DFT-PBE gives orthorhombic PdNiAg$_2$ (space group Pmmm, No. 47) ((010) plane strained biaxially by -0.8%) a longest Ag–X distance (X = first-shell neighbor) of 2.857 Å and a strain perpendicular to the (010) plane of 1.179 %. DFT-r2SCAN gives Mg5S4Se (space group Imm2) an E$_{form}$ of -1.61 eV per atom. PBE0 predicts that tetragonal In$_2$GaPSb$_2$ (space group I-4m2, No. 119) (uniaxial strain ε = -2% along [001]) has a calculated band gap of 1.00 eV. DFT (LDA) gives rhombohedral ScInGa$_2$O$_6$ (space group R3, No. 146) ((0001) plane strained biaxially by -0.5%) a strain perpendicular to the (0001) plane of 0.488 %. SCAN predicts that a 2D slab of BiTeCl (uniaxial strain of +0.8% parallel to the shortest primitive vector) (remark: doubtful) has an ionisation energy of 6.09 eV. GFN1-xTB (tight binding) gives tetragonal Ga$_2$AlP$_3$ (space group I-4m2, No. 119) (at a pressure of 8 GPa) an average volume per atom of 20.1 Å³/atom. DFT-PBE predicts that delta-WN (space group P-6m2) (-0.75% uniaxial strain along [11-20]) has a lowest zone-center optical phonon frequency (negative if imaginary) of 453.8 cm-1. DFT-PBE gives Ag2PtO2 (space group R-3m) (on the lattice of Ag2NiO2) a density of states within about 0.2 eV of the Fermi energy of 0.372 states/eV per atom. r2SCAN+D3(BJ) predicts that orthorhombic NbWMo$_2$S$_8$ (space group Pmm2, No. 25) (under +3% shear between [100] and [001]) has an average nearest-neighbour interatomic distance of 2.402 Å, a minimum first-shell coordination distance d$_{min}$ of W of 2.400 Å and a longest W–X distance (X = first-shell neighbor) of 2.423 Å. GFN1-xTB (tight binding) predicts that cubic GaAs (uniaxial strain ε = -2% along [001]) (remark: without LO-TO splitting) has a highest optical phonon frequency at Γ of 216 cm-1. When unstrained GaAs (F-43m) is measured, the highest zone-centre phonon is 269 cm⁻¹ (far-infrared ellipsometry). PBE+D3 predicts that montroydite (HgO) (space group Pnma) has a calculated band gap of 1.09 eV. As measured, it has a band gap of 2.19 eV (powder, photoconductivity). CHGNet 0.3.0+D3(BJ) (machine-learned potential) predicts that α-LiAlO$_2$ has an average volume per atom of 8.0 Å³/atom. In the lab, LiAlO2 (P41212) shows a volume of 10.43 Å³/atom (345 K, diffraction). GFN1-xTB (tight binding) gives cubic WS$_3$ (space group Pm-3m, No. 221) ((111) plane strained biaxially by +2.4%) a strain energy of 10.91 meV atom⁻¹ and an average in-plane stress (tensile positive) of 2.749 GPa. PET-MAD-S 1.6+D3(BJ) (machine-learned potential) predicts that orthorhombic ordered MoS$_{1.5}$Se$_{0.5}$ (space group Pmn2$_1$, No. 31) has an average volume per atom of 18.6 Å³/atom. HSE06@PBE predicts that paraelectric LiNbO$_3$ (space group R-3c, No. 167) has a calculated band gap of 4.46 eV. When LiNbO3 (R3c) is measured, the band gap is 4.0 eV (approximate). DFT-PBE gives trigonal Hf$_2$NbN$_3$ (space group P-3m1, No. 164) a density of states within about 0.2 eV of the Fermi energy of 0.317 states/eV per atom. DFT-r2SCAN predicts that a 2D slab of In$_5$GaSe$_6$ (both in-plane lattice constants changed by -1.5%) has an average nearest-neighbour interatomic distance of 2.586 Å, a thickness between the outermost atoms of 5.481 Å, a minimum first-shell coordination distance d$_{min}$ of Se of 2.451 Å and a longest Se–X distance (X = first-shell neighbor) of 2.653 Å. DFT-PBE gives MnP-type WP (space group Pnma, No. 62) a cell parameter a of 5.754 Å, a unit-cell edge length b of 3.269 Å, a unit-cell edge length c of 6.252 Å, a density of 12.13 g/cm³, an average nearest-neighbour interatomic distance of 2.474 Å and a minimum first-shell coordination distance d$_{min}$ of W of 2.474 Å. In experiments on WP (Pnma), a = 5.722, b = 3.243, c = 6.211 Å (MnP-type orthorhombic, 300 K, Pnma setting, powder X-ray diffraction, on the paper's own axes) and the density is 12.4 g/cm³. SevenNet-l3i5 (machine-learned potential) predicts that monoclinic ordered Sn$_{0.5}$Ge$_{0.25}$Si$_{0.25}$O$_2$ (space group Pm, No. 6) ((001) plane strained biaxially by +1.5%) has an average volume per atom of 10.8 Å³/atom. SCAN predicts that tetragonal CuI$_2$ (space group P4/mmm, No. 123) (remark: doubtful: it includes the strain energy of another functional's geometry) has an E$_{form}$ of -0.04 eV per atom. HSE06@PBE gives orthorhombic TlPbCl$_2$Br (space group Pmma, No. 51) (at a pressure of 6 GPa) a calculated lowest direct bandgap of 2.341 eV. DFT-PBEsol predicts that Cu10Hg2Sb4S13 (space group I-42m) (+2% biaxial strain in the (001) plane) has a strain energy of 3.767 meV atom⁻¹ and an average in-plane stress (tensile positive) of 1.623 GPa. PET-MAD-S 1.6 (machine-learned potential) predicts that hexagonal Be$_3$La$_2$Sb$_4$ (space group P-6m2, No. 187) has an isotropic shear modulus μ (Hill approximation) of 20.85 GPa, a Hill Young's modulus E$_H$ of 54.65 GPa, a C11 of 88.54 GPa, a C12 of 46.02 GPa, a C13 of 21.44 GPa and a C33 of 82.60 GPa. DFT-PBEsol gives trigonal MgHg$_5$Se$_3$Te$_3$ (space group P3m1, No. 156) (keeping the MgCd$_5$Se$_3$Te$_3$ lattice) an average nearest-neighbour interatomic distance of 2.679 Å and an average distance from the Hg site to its 4 nearest neighbors of 2.729 Å. PBEsol+D3(BJ) gives cubic Li$_8$S$_3$O (space group Pm-3m, No. 221) ((001) plane strained biaxially by +0.75%) a strain energy of 0.510 meV atom⁻¹ and an average in-plane stress (tensile positive) of 0.923 GPa. DFT-PBE predicts that tetragonal Fe$_3$Co$_2$Ni (space group P4/mmm, No. 123) ((100) plane strained biaxially by -0.5%) has a unit-cell edge length c of 8.320 Å, a density of 8.230 g/cm³, an average nearest-neighbour interatomic distance of 2.464 Å, a minimum first-shell coordination distance d$_{min}$ of Ni of 2.468 Å, a longest Ni–X distance (X = first-shell neighbor) of 2.909 Å and a strain perpendicular to the (100) plane of 0.878 %. DFT-PBE predicts that orthorhombic BiSbO$_4$ (space group Cmmm, No. 65) (uniaxial strain ε = +0.8% along [010]) has a longest Sb–X distance (X = first-shell neighbor) of 2.101 Å and a mean ε$_{trans}$ of -0.079 %. r2SCAN+D4 predicts that trigonal In$_2$GaP$_3$ (space group P3m1, No. 156) (keeping the In$_2$GaAs$_3$ lattice) has a calculated lowest direct bandgap of 0.486 eV. MACE-MPA-0+D3(BJ) (machine-learned potential) predicts that Pb2ZrTiO6 (space group Pmm2) (+1.5% shear strain between [001] and [100]) has a strain energy of -0.286 meV atom⁻¹ and a τ$_{shear}$ of -0.014 GPa. DFT-PBEsol gives Zn4NSbBr2 (space group I-4m2) an average volume per atom of 19.1 Å³/atom. SevenNet-0 (machine-learned potential) predicts that Cs2LiSbI6 (space group Fm-3m) (+1.5% biaxial strain in the (001) plane, other dimensions held) (remark: without LO-TO splitting) has a highest optical phonon frequency at Γ of 157 cm-1. DFT (LDA) gives monoclinic W$_3$SnSe$_3$Te$_5$ (space group Pm, No. 6) a density of states within about 0.4 eV of the Fermi energy of 0.419 states/eV per atom.